Simulation summary

formula  space group  system  measured  functional  remark  calculated smallest valence-to-conduction band gap at the same k-point [eV]
gallium arsenide  -  -  band gap = 1.42 eV (cubic, direct)  WC  doubtful: the gap is so narrow that the bands may be crossed or inverted  0.032
monoclinic tantalum niobium oxide TaNbO5  P2_1/m, no. 11  -  -  HSE06@PBE  -  4.046
monoclinic SnGeSiN4  Pm, no. 6  -1.2% biaxial strain in the (100) plane  -  DFT (PBEsol)  -  1.669
AlB7N8  Cm  at 4 GPa  -  HSE06@PBE  -  3.643
orthorhombic gallium aluminum phosphide GaAl2P3  Cmc2_1, no. 36  Cmc21 order with 33% unlike pairs  -  HSE06@PBE  -  2.544
InAlN2  P3m1  -0.75% uniaxial strain along [0001]  Al0.5In0.5N (alloy, wurtzite, P63mc): optical gap = 2.56 eV (film, sputtered on sapphire, degenerate n-type 10^20-10^21 cm-3, Burstein-Moss shifted)  GW (G₀W₀@PBE)  -  1.793
α-NaOH  Cmcm  -  -  GW (G₀W₀@LDA)  -  5.790
orthorhombic ordered Sc0.75Al0.25N  Cmmm, no. 65  -  -  r2SCAN meta-GGA  -  0.642
Al5P3As2  I-4m2  -  -  HSE06 hybrid DFT  -  2.320
InS  C2/m  +0.5% biaxial strain in the (001) plane  unstrained InS (orthorhombic, Pnnm): smallest direct gap = 2.58 eV (single crystal, 10 K, optical absorption)  revPBE+D3(BJ)  -  1.303
cubic intermetallic VFeBi  F-43m, no. 216  -  -  PBE0  -  2.680
cubic aluminum phosphide  -  +1.5% shear strain between [110] and [001]  unstrained AlP (zincblende, F-43m): smallest direct gap = 3.62 eV (298 K)  r2SCAN meta-GGA  -  3.856